cubic Laves phase TiCo2: theory against experiment

Volume. Calculations give 12.28 Å³/atom with GGA-PBE, 11.69 Å³/atom with GGA-PBEsol, 11.68 Å³/atom with HSE06, 12.23 Å³/atom with PET-OMat-S (machine-learned potential), 13.11 Å³/atom with EAM (force field), 12.26 Å³/atom with SevenNet-0 (machine-learned potential), 12.16 Å³/atom with MEAM (force field), 11.87 Å³/atom with r²SCAN, 12.5 Å³/atom with MACE-MPA-0 (machine-learned potential), 11.86 Å³/atom with TM, 11.72 Å³/atom with SG4, 11.37 Å³/atom with LDA, 11.75 Å³/atom with revTPSS and 12.19 Å³/atom with CHGNet 0.3.0 (machine-learned potential). Experiment gives 12.55 Å³/atom (diffraction).

Lattice constant a. Calculations give 6.578 Å with r²SCAN, 6.663 Å with GGA-PBE, 6.546 Å with GGA-PBEsol and 6.486 Å with LDA. In the lab it is 6.692 Å (MgCu2 type (C15)), 6.73 Å (C15), 6.691 Å (TiCo2(c), cubic) and 6.704 Å (cubic).